Experiment gives Sr5Nb4O15 (P-3c1) a volume of 13.30 Å³/atom (293 K, diffraction). Calculations on the strontium niobium oxide Sr5Nb4O15 [P-3m1] with r2SCAN yield an atomic volume of 13.3 Å³ per atom.
With r2SCAN, we obtain for the magnesium tin oxide MgSnO3 [I4/mcm] an atomic volume of 11.8 Å³ per atom.
Calculations on Ca2TiSnSi2O10 [P-1] with r2SCAN yield an atomic volume of 11.9 Å³ per atom.
When InCl (P213) is measured, the volume is 29.56 Å³/atom (diffraction). Calculations on the indium chloride InCl [Cmcm] with r²SCAN+rVV10 yield an atomic volume of 28.1 Å³ per atom.
Calculations on Ba5(BO3)3(CN) [C2221] with r2SCAN yield an atomic volume of 16.3 Å³ per atom.
With r2SCAN, we obtain for the zinc aluminum fluoride ZnAlF5 [Immm] an atomic volume of 11.5 Å³ per atom.
Measurements on Na2Si2S5 (Cmcm) find a volume of 23.18 Å³/atom (diffraction). With r2SCAN, we obtain for Na2Si2S5 [Cmcm] an atomic volume of 23.5 Å³ per atom.
With r2SCAN, we obtain for Sr2CuSe3O9 [P-1] an atomic volume of 15.0 Å³ per atom.